Computed values

## GaSbBr₆, free-standing 2D crystal
HSE06@PBE results
ionisation energy: 7.2 eV

## hexagonal SiGe (P6₃mc, no. 186), -4.5% equibiaxial strain in (0001), other strain components zero
Tersoff (force field) results
remark: without LO-TO splitting
maximum zone-center phonon frequency (no LO-TO splitting): 578 cm^-1
experimental value: Si0.5Ge0.5 (diamond-type random alloy, Fd-3m): highest zone-centre phonon 490 cm⁻¹ (film, 300 K, Raman scattering)

## pyrite-type silicon diphosphide
PBEsol results
atomic volume: 15 Å³ per atom
experimental value: volume 15.28 Å³/atom (diffraction)

## Ni3RhAl4 (Im-3m)
PBE results
DOS near EF (about ±0.2 eV): 0.551 states/eV per atom
isotropic shear modulus μ (Hill approximation): 57.78 GPa
E_Hill: 155.4 GPa
C11: 192.3 GPa
C12: 153.6 GPa
C44: 115.4 GPa

## monoclinic Hf₂ZrTiO₈ (hafnium zirconium titanium oxide) (Pm, no. 6), biaxial ε∥ = -3%, (001) plane
MACE-MPA-0 (machine-learned potential) results
atomic volume: 11 Å³ per atom

## tetragonal Ba₂TiMoO₆ (barium titanium molybdenum oxide) (P4/mmm, no. 123)
RPBE results
calculated energy band gap: 0.0 eV

## GeSi3O8 (C2)
PBEsol results
atomic volume: 15 Å³ per atom

## Mo2N (I41/amd), +1.2% biaxial strain in the (001) plane
PBEsol results
DOS near EF (about ±0.2 eV): 0.679 states/eV per atom
total energy per atom referenced to zero strain: 5.585 meV/atom
mean in-plane normal stress in the tension-positive convention: 6.208 GPa

## rhombohedral NaCuTa₂O₆ (sodium copper tantalum oxide) (R3, no. 146), at 2 gigapascals
AM05 results
calculated smallest direct gap: 0.884 eV

## triclinic InGaSb₂ (indium gallium antimonide) (P1, no. 1), Cm configuration, 58% heteroatomic pairs
PBEsol results
atomic volume: 32 Å³ per atom

## tetragonal CoPdNi intermetallic (I4mm, no. 107)
PBEsol results
calculated energy band gap: 0.0 eV

## hexagonal HgSnS₂ (mercury tin sulfide) (P-6m2, no. 187), same cell size and shape as CdSnS₂
B3LYP results
calculated energy band gap: 1.1 eV

## trigonal Ba₃SrTa₂O₉ (barium strontium tantalum oxide) (P-3m1, no. 164), biaxial ε∥ = +2%, (11-20) plane
AM05 results
remark: doubtful
directionally averaged hole effective mass (harmonic mean): 1.808 m0

## rhombohedral Mg₂AsI (R3m, no. 160)
PBE results
min. optical phonon freq. at Γ (imag. as negative): 41.90 cm^-1

## trigonal SnSi₅C₆ (P3m1, no. 156), +1.5% [11-20] uniaxial strain
HSE06@PBE results
calculated smallest direct gap: 3.445 eV

## hexagonal TiReS₄ (titanium rhenium sulfide) (P-6m2, no. 187)
r²SCAN+D3(BJ) results
DOS near EF (about ±0.2 eV): 0.472 states/eV per atom
spin polarization near EF: 55.78 %
highest spin moment of any atom: 0.415 Bohr magnetons